Calculated properties

1. cubic TiNiSi (F-43m, no. 216): rev-vdW-DF2 lowest optical phonon at the zone centre (negative if imaginary) 294.5 cm⁻¹
2. rhombohedral PbSiSb2 (R3m, no. 160): LDA volume 33 Å³ per atom
3. damiaoite (PtIn2): SCAN formation energy -0.7 eV per atom
4. rhombohedral ScIn3O6 (R-3, no. 148): SevenNet-l3i5+D3(BJ) (machine-learned potential) volume 13 Å³ per atom
5. orthorhombic Cu2MnSn (Ama2, no. 40), +0.5% uniaxial deformation along [100]: PET-OMat-S (machine-learned potential) (remark: not the ground state) volume 15 Å³ per atom; vs expt.: unstrained Cu2MnSn (Fm-3m): volume 14.72 Å³/atom (diffraction)
6. tetragonal Cu5FBr4 (I4/mmm, no. 139), P = 6 GPa: r²SCAN volume 17 Å³ per atom
7. rock-salt aluminum antimonide: GGA-PBE volume 24 Å³ per atom; vs expt.: AlSb (F-43m): volume 28.86 Å³/atom (diffraction)
8. trigonal ordered Ge0.875Sn0.125 (P3m1, no. 156), biaxially strained by +1.5% in the (0001) plane: SevenNet-l3i5 (machine-learned potential) volume 26 Å³ per atom